According to our DFT code (PBEsol), Si: silicon with 3 As added and 4 Si removed, in charge state +1, structure 29732a has a total energy change from the initial state of 0.00 eV.
At the DFT (r2SCAN) level, TiP2O7 (Pa-3) shows a heat of formation of -2.67 eV/atom.
According to HSE06+D3, TlPb2O2Br (P4/nmm) has a heat of formation of -0.95 eV/atom.
According to DFT-PBEsol, AlP on −0.5%-strained SiGe3 (cation first, with As–Zn pairs) has an abs(ε_barrier) of 2.13 %.
At the DFT-PBE level, YPd2P2 (I4/mmm) shows a heat of formation of -0.95 eV/atom.
According to r2SCAN+rVV10, CsAlS2 (I-42d) has a cell volume per atom of 27.9 Å^3/atom.
At the vdW-DF3-opt2 level, ordered Sn0.5Ge0.5O (Pc) shows a volumetric mass density of 5.22 g/cm3.
According to DFT-PBEsol, MgAs2O6 (C2/c) has a magnetic moment of 0.00 μ_B/atom.
According to DFT (r2SCAN), Na3YSc2O6 (C2/m) has a heat of formation of -3.08 eV/atom.
According to hybrid DFT (HSE06), 1T-PtS2 (P-3m1) has a computed band-gap energy of 1.35 eV. In experiments on it, the band gap is 0.95 eV.
According to the study of a defect (r2SCAN, against HSE06's band edges), interstitial H in KBa3(N3)Te3 (P2/m) has a defect formation energy E_f (EF at midgap, most favorable chemical potentials) of 1.96 eV and a formation energy of interstitial H⁺ with the Fermi level at the valence band maximum of 0.73 eV.
According to DFT (r2SCAN), GdCu5 (F-43m) has a cell volume per atom of 14.3 Å^3/atom. Experimentally, GdCu5 (P6/mmm) has a volume of 14.93 Å³/atom (diffraction).
At the DFT (r2SCAN) level, orthorhombic Cu3AsS4 shows a cell volume per atom of 18.1 Å^3/atom. Measurements on it find a volume of 18.46 Å³/atom (diffraction).
At the r2SCAN+rVV10 level, a (110)-oriented LiCa surface (Pm-3m) shows a surface energy σ of 0.55 J m⁻².
According to r2SCAN+rVV10, Na2BaSnTe4 (I-42m) (element: Sn) has a site-to-site spread in ¹¹⁹Sn isomer shift (δ_max − δ_min) of 0.00 mm/s and a ¹¹⁹Sn quadrupole splitting of 0.13 mm/s.
According to DFT-PBEsol, 1.4 µm of AlGa3As2P2, doped to 1e15 cm⁻³ has an excess energy over the binary phases of 17.3 meV atom⁻¹.
According to DFT (r2SCAN), CoAl3O6 (P2) has a magnetic moment of 0.00 μ_B/atom.
At the DFT (r2SCAN) level, Sr2AuO2I (R-3m) shows a compression modulus of 49 GPa.
According to PBEsol rigid separation, the NbN electrode on HfO2/SiO2 (1.8 nm/1 nm) with 1 cap-plane Sr, 3 oxygen-plane N and 2 of the second-plane sites unoccupied has an ideal work of adhesion of 5.94 J m⁻².
According to VASP (PBEsol, Makov-Payne), threefold-coordinated F next to Si in HfO2 at Δμ(O) = −3 eV has a trap depth of the first electron of 0.377 eV, an optical trap depth of the first electron of 2.12 eV and a binding energy Eb of 0.346 eV.
At the r2SCAN+rVV10 level, Li4TiS4 (I222) shows a computed band-gap energy of 1.29 eV.
According to DFT-PBE, the H2N-Si-CH2-Si-OCH3 dimer configuration (strain ε = −1%) has an E_strain + E_steric of 0.69 eV per dimer and an ionization energy of 3.40 eV.
According to a hybrid's calculation of manganese's light (HSE06 ΔSCF on r2SCAN+U's structure, scaled to measurement), LiZn2GaO4 (Pc) has a Mn²⁺ photoluminescence (PL) energy of 2.33 eV.
According to DFT (r2SCAN), Ta3BeB5 (Amm2) has a computed band-gap energy of 0.00 eV.